Calculated properties

Compound; Space group; System; observed; Method; Remark; Volume [Å³/atom]
HfW₂C₂; R-3m, #166; -; -; DFT-PBEsol; -; 12.2
cubic Nb₃Sn; -; -1% biaxial strain in the (110) plane; unstrained Nb3Sn (Pm-3n): volume 18.42 Å³/atom (diffraction); hybrid DFT (HSE06); -; 18.4
Pt₈Sn; I4/mmm, #139; +0.8% biaxial strain in the (110) plane; -; DFT (r2SCAN); -; 15.8
CuPbF₆; P3, #143; -; -; DFT-PBEsol; doubtful; 14.9
Lu2ZnNi2; Immm; -1.5% uniaxial strain along [100]; -; hybrid DFT (HSE06); -; 17.6
Ge₃Si₂C₃; Fmm2, #42; -; -; OFR2; -; 13.4
fergusonite YNbO4; C2/c; -; volume 12.22 Å³/atom (diffraction); DFT-PBEsol; -; 12.1
Hf4NbC4; I4/m; -2% biaxial strain in the (001) plane; -; PET-MAD-S 1.6 (machine-learned potential); -; 13.0
PdAgZnTl; F-43m, #216; -; -; hybrid DFT (HSE06); -; 17.6
Pb₃Be₂S₅; I4/mmm, #139; -; -; DFT-PBEsol; -; 21.6
InAl₂B₂As₅; P1, #1; Cm order with 37% unlike pairs; -; DFT (r2SCAN); -; 19.8
NbW₃Ni₄Ge₄; Pm, #6; +1.5% biaxial strain in the (001) plane; -; hybrid DFT (HSE06); -; 13.7
Zr₃Se₂Te₄; P-3m1, #164; -; -; rVV10; -; 29.5
Co₃Au₃Sn₂; P-4m2, #115; -; -; DFT-PBEsol; doubtful; 15.1
D022 TiAl₃; -; -; -; mBEEF; -; 15.6
PuSi; Pm-3m, #221; -; PuSi (Pnma): volume 21.85 Å³/atom (diffraction); DFT (r2SCAN); -; 20.8